monoclinic MoO2 in P21/c
functional: SCAN
atomic volume: 11 Å³ per atom
lab value: volume = 10.96 Å³/atom (diffraction)

RuB2-type OsB₂
functional: B3LYP
atomic volume: 9 Å³ per atom
lab value: volume = 9.18 Å³/atom (diffraction)

antifluorite K₂O in Fm3̄m, No. 225
functional: PBE+D3
atomic volume: 21 Å³ per atom
lab value: volume = 22.22 Å³/atom (diffraction)

NbI₅ in P1̄, No. 2
functional: rev-vdW-DF2
atomic volume: 38 Å³ per atom
lab value: volume = 37.95 Å³/atom (diffraction)

NaSb in P2₁/c, No. 14
functional: HSE06 hybrid DFT
atomic volume: 30 Å³ per atom
lab value: volume = 29.80 Å³/atom (diffraction)

Fe2(SeO3)3 in P63/m
functional: revPBE+D3
remark: D3 may have made this false
atomic volume: 14 Å³ per atom
lab value: volume = 14.04 Å³/atom (293 K, diffraction)

LaNi in Cmcm
functional: r2SCAN meta-GGA
atomic volume: 23 Å³ per atom

LiNO3 in R-3c
functional: RPBE
atomic volume: 11 Å³ per atom